vdW-DF-cx gives Ti3Se4 [C2/m] a net magnetization of 0.1 μB/atom.

GGA-PBE predicts that NaFe4Sb12 [Im-3] (+4.5% biaxial strain in the (001) plane, other dimensions held) has a net magnetization of 0.2 μB/atom.

GGA-PBEsol predicts that Cu3Co7 [Amm2] (+2% strain along [010], no Poisson relaxation) has a net magnetization of 1.1 μB/atom.

optB88-vdW predicts that Sn2MoS6 [C2/m] (-2% axial strain in the [100] direction) has a net magnetization of 0.1 μB/atom.

LDA predicts that CoMn4Li7O12 [C2] (+2% biaxial strain parallel to (001)) (remark: not the ground state) has a net magnetization of 0.6 μB/atom.

RPBE gives V2SrC2 [P4mm] (ferromagnetic) a net magnetization of 0.1 μB/atom.

r²SCAN gives MnCd2SeTe2 [Imm2] (-3% biaxial strain parallel to (001)) a net magnetization of 0.8 μB/atom.

revPBE gives CuNi [P-6m2] (lattice fixed to that of NiPt) (remark: doubtful) a net magnetization of 0.1 μB/atom.

Experimentally, unstrained Fe (Im-3m) has a saturation moment per atom of 2.22 μB (from saturation magnetisation). GGA-PBE predicts that bcc Fe [Im-3m] (+3% biaxial strain in the (001) plane) has a net magnetization of 2.2 μB/atom.

WC gives CrAuO2 [R-3m] (remark: not the ground state) a net magnetization of 0.8 μB/atom.

As measured, Ni3Pt (Pm-3m) has a saturation moment per atom of 0.415 μB (Cu3Au type, 0 K, ordered state). WC predicts that L12 Ni3Pt [Pm-3m] has a net magnetization of 0.6 μB/atom.

GGA-PBEsol gives trirutile VTa2O6 (ferromagnetic) a net magnetization of 0.3 μB/atom.

GGA-PBEsol predicts that CoRb2Se2 [Ibam] (remark: not the ground state) has a net magnetization of 0.6 μB/atom.

In experiments on unstrained CrTe1.5 (alloy, P-31c), the saturation moment per atom is 0.72 μB (5 K, magnetisation isotherm). LDA predicts that Cr2Te3 [R-3] (+1.2% uniaxial strain along [0001]) has a net magnetization of 0.0 μB/atom.

PBE+U gives Cr2KO4 [Pnma] a net magnetization of 0.7 μB/atom.

GGA-PBE predicts that cubic perovskite VPbO3 (remark: doubtful) has a net magnetization of 0.1 μB/atom.

GGA-PBEsol predicts that Ni3Pd2PtCo2 [Pmm2] has a net magnetization of 0.9 μB/atom.

When unstrained PtFe (P4/mmm) is measured, the net moment is 1.7 μB/atom. GGA-PBEsol gives L10 PtFe [P4/mmm] (-3% biaxial strain in the (110) plane) (remark: not the ground state) a net magnetization of 0.0 μB/atom.

LDA predicts that Ni5Pt4Fe3 [Pmmm] (+2.4% axial strain in the [001] direction) has a net magnetization of 1.1 μB/atom.

LDA predicts that MnPS3 (manganese phosphorus trisulfide) [C2/m] (+2.25% axial strain in the [010] direction) has a net magnetization of 0.0 μB/atom.

GGA-PBEsol gives TaTiSi [F-43m] a net magnetization of 0.8 μB/atom.

PBE+U gives FeRhMg3O6 [C2/c] a net magnetization of 0.0 μB/atom.

GGA-PBEsol gives VBaSb2 [I4/mmm] a net magnetization of 0.0 μB/atom.

GGA-PBE predicts that KLiVF6 [F-43m] has a net magnetization of 0.1 μB/atom.